[mBJ] In2YLaO6 (space group P3m1), at 9 GPa: hole mass (harmonic mean over directions) = 3.836 m_e
[LDA] cubic cesium lead tribromide: hole mass (harmonic mean over directions) = 0.150 m_e; vs measured: CsPbBr3 (Pnma): hole mass 0.24 m_e (single crystal, angle-resolved photoelectron spectroscopy)